Simulation summary

r2SCAN+SOC gives Zr6FeCd5 (Immm) (under 6 GPa pressure) an atomic volume of 19.6 Å³ per atom.

GGA-PBEsol gives IrBiO4 (C2/c) an atomic volume of 12.1 Å³ per atom.

r2SCAN-L predicts that A15 Nb3Sn (Pm-3n) has an atomic volume of 18.7 Å³ per atom. Experiment gives Nb3Sn (Pm-3n) a volume of 18.49 Å³/atom (diffraction).

PET-OMat-S (machine-learned potential) predicts that Ba2CuO3 (Immm) has an atomic volume of 17.6 Å³ per atom.